{"formula": "Sr₂TiGeO₆", "sg": "No. 225", "xc": "r2SCAN", "formation enthalpy [eV/atom]": -2.98}
{"formula": "antifluorite Na₂S", "sg": "No. 225", "xc": "derived from our DFT code (HSE06), and from the study of self-trapping (r2SCAN, with the carrier's self-interaction removed)", "calculated Eg − STH level depth [eV]": 2.12}
{"formula": "ThRu2", "sg": "Fd-3m", "xc": "PBE", "ρ [g/cm3]": 12.79, "signed distance to the hull of all other phases (positive above) [meV/atom]": 47, "E_coh [eV/atom]": 6.89, "total density of states (TDOS) at EF [per eV per atom]": 1.42}
{"formula": "Rb₂ZrO₃", "sg": "No. 63", "xc": "r2SCAN+rVV10", "cell volume per atom [Å³/atom]": 19.2}
{"formula": "MgCuGe", "sg": "No. 129", "xc": "PBE", "cell volume per atom [Å³/atom]": 16.8}
{"formula": "Cu3PaTe4", "sg": "P-43m", "xc": "r2SCAN+rVV10", "formation enthalpy [eV/atom]": -0.25}
{"formula": "Ta3N4H", "sg": "R-3m", "xc": "r2SCAN+rVV10", "net magnetization [μ_B/atom]": 0.00}
{"formula": "Y3Nb2Si3", "sg": "P63/mcm", "xc": "PBE", "cell volume per atom [Å³/atom]": 20.3}
{"formula": "ZnTe, doped with 10^17.5 cm⁻³ P and 10^17.5 cm⁻³ S, grown at 700 °C with anion share 0.2", "xc": "VASP (PBEsol)", "remark": "an upper limit", "decimal logarithm of the compensation charge density in cm⁻³": 12}
{"formula": "tetragonal Na₃PS₄", "xc": "r2SCAN", "cell volume per atom [Å³/atom]": 21.3, "experiment": "volume 21.44 Å³/atom (300 K, diffraction)"}
{"formula": "TlPbLaF6", "sg": "Imm2", "xc": "r2SCAN", "ρ [g/cm3]": 6.80, "E_coh [eV/atom]": 4.80}
{"formula": "BaPb(OH)₄", "sg": "No. 3", "xc": "r2SCAN+rVV10", "cell volume per atom [Å³/atom]": 13.0}
{"formula": "NaLuTe₂", "sg": "No. 166", "case": "gap: HSE06, wavelength: 589, thickness: 500", "xc": "r2SCAN", "calculated Kane energy at the minimum direct band gap [eV]": 3.34}
{"formula": "Nd₂BeTiO₆", "sg": "No. 148", "xc": "r2SCAN", "ρ [g/cm3]": 6.84, "signed distance to the hull of all other phases (positive above) [meV/atom]": 130}
{"formula": "TiPt₂H", "sg": "No. 119", "xc": "r2SCAN", "ρ [g/cm3]": 14.50, "E_coh [eV/atom]": 5.13, "total density of states (TDOS) at EF [per eV per atom]": 0.521}
{"formula": "φ-AgIn2", "sg": "I4/mcm", "case": "(101) surface", "xc": "PBE", "γ_surf [J/m²]": 0.49}